Calculated properties

* rhodium monophosphide (RhP) (P6₃/mmc, no. 194): MACE-MPA-0 (machine-learned potential) V/N 14.8 Å³/atom
* V₆SiAs (Pm3̄, no. 200): DFT-r2SCAN E_form -0.53 eV per atom
* SrYAgTe₃ (Cmcm, no. 63): DFT-r2SCAN hole effective mass m_h* harmonically averaged over directions 0.361 m_0
* ZrTi2AgIn2 (I4/mmm): DFT-r2SCAN mean density of states in a window of roughly ±0.4 eV centred on E_F 0.868 states/eV per atom
* Pt₂B (P6₃/mmc, no. 194): DFT-HSE06 mean density of states in a window of roughly ±0.2 eV centred on E_F 0.487 states/eV per atom
* barium diselenide (BaSe₂) (I4/mcm, no. 140), in the unit cell of CaSe₂: DFT-HSE06 ⟨d_NN⟩ 2.568 Å, average of the 8 shortest interatomic distances from the Ba site 3.092 Å
* B₅N₂As₃ (Imm2, no. 44): DFT-PBEsol lowest zone-centre optic mode frequency (negative when imaginary) 144.0 1/cm
* Cu₄Si₂S₄TeSe (Cm, no. 8): DFT-PBEsol hole effective mass m_h* harmonically averaged over directions 0.300 m_0, Voigt–Reuss–Hill shear modulus 34.92 GPa, Young's modulus E in the Hill approximation 91.77 GPa, highest phonon frequency at q = 0 for the cell used in the calculation 530.4 1/cm, alloy formation enthalpy from the Imm2 parent compounds Cu₂SiS₂Se and Cu₂SiS₂Te 3.117 meV per atom, polycrystalline Poisson's ratio ν (Hill average) 0.314
* Eu₄O₄SeS (C2/m, no. 12): DFT-PBEsol alloy formation enthalpy from the P3̄m1 parent compounds Eu₂O₂S and Eu₂O₂Se 5.905 meV per atom, polycrystalline Poisson's ratio ν (Hill average) 0.284, polycrystalline P-wave velocity 4.679 km s⁻¹, speed of sound (shear waves, polycrystal) 2.570 km s⁻¹, Θ_D (elastic) 328.8 K
* YMo₂Al₄ (I4/mmm, no. 139): MACE-MPA-0 (machine-learned potential) K_0 128 GPa
* Al₄AsS₃ (I4/mmm, no. 139): SevenNet-0 (machine-learned potential) (remark: without LO-TO splitting) highest Γ-point phonon frequency 244 1/cm
* PdGeS4 (P2/m): r2SCAN+rVV10 lowest zone-centre optic mode frequency (negative when imaginary) 129.9 1/cm
* Al₄TeSe₂S (Pm, no. 6): rVV10 effective mass of electrons 0.40 m_0
* InAl₃P₂SbAs (Amm2, no. 38): DFT-HSE06 V/N 24.4 Å³/atom
* Cs₂PoI₆ (I4/m, no. 87), +3% biaxial strain parallel to (001): DFT-PBEsol V/N 45.6 Å³/atom [expt.: unstrained Cs2PoI6 (Fm-3m): volume = 45.52 Å³/atom (diffraction)]
* Nb₃WO₈ (Pm3̄m, no. 221), +2.4% [111] uniaxial strain, lateral dimensions fixed: SevenNet-l3i5 (machine-learned potential) (remark: without LO-TO splitting) highest Γ-point phonon frequency 542 1/cm
* RhNiMgIn (Pmmm, no. 47): DFT-PBEsol mean density of states in a window of roughly ±0.4 eV centred on E_F 0.361 states/eV per atom, highest phonon frequency at q = 0 for the cell used in the calculation 328.9 1/cm
* LiICl₂ (P6₃/mmc, no. 194): PET-OMAD-S+D3(BJ) (machine-learned potential) (remark: without LO-TO splitting) highest Γ-point phonon frequency 312 1/cm
* YAgAu₂ (P4/mmm, no. 123): DFT-PBEsol (remark: without LO-TO splitting) highest Γ-point phonon frequency 154 1/cm
* AlGaS₂Se (Cm, no. 8): DFT (LDA) V/N 21.4 Å³/atom
* PbBrI (R3̄m, no. 166), +1% biaxial strain parallel to (0001): r2SCAN+D3(BJ) lowest zone-centre optic mode frequency (negative when imaginary) 16.20 1/cm
* selenium disulfide (SeS₂) (C2, no. 5), +0.5% [010] uniaxial strain: r2SCAN+D3(BJ) (remark: doubtful: two programs disagree under rev-vdW-DF2) lattice parameter b 4.358 Å
* CaScTaIr₂ (I4̄m2, no. 119): DFT-HSE06 V/N 20.9 Å³/atom
* Zr₄AgCu (Cmmm, no. 65): DFT-HSE06 V/N 20.5 Å³/atom
* InGa3N4 (R3m): DFT-r2SCAN E_form -0.44 eV per atom
* Cd2HgZnS4 (R3m): DFT-PBEsol elastic stiffness c13 46.43 GPa, elastic stiffness c33 110.4 GPa, elastic stiffness c44 16.81 GPa, polycrystalline Poisson's ratio ν (Hill average) 0.363, polycrystalline P-wave velocity 4.036 km s⁻¹, speed of sound (shear waves, polycrystal) 1.874 km s⁻¹
* Sc₃Ru₂Zn (P4/mmm, no. 123): DFT-r2SCAN (ρλ)_c 9.631 10⁻¹⁶ Ω m²
* TlClBr₂ (P1, no. 1): r2SCAN+D3(BJ) effective mass of electrons 0.44 m_0
* Ga₂Al₂PAs₃ (Cm, no. 8): GFN1-xTB (tight binding) V/N 22.5 Å³/atom
* CuInSb (P21/m): DFT-HSE06 (remark: doubtful: it includes the strain energy of another functional's geometry) E_form 0.04 eV per atom
* Sr₂SiGeO₆ (P2₁, no. 4): DFT-r2SCAN unit-cell parameter a 4.420 Å, lattice parameter b 12.18 Å, c-axis lattice parameter 5.439 Å, D_calc 4.218 g/cc, ⟨d_NN⟩ 1.823 Å, β (conventional cell) 90.31 deg
* molybdenum dinitride (MoN₂) (P6̄m2, no. 187), -3% biaxial strain parallel to (0001): B1WC V/N 8.8 Å³/atom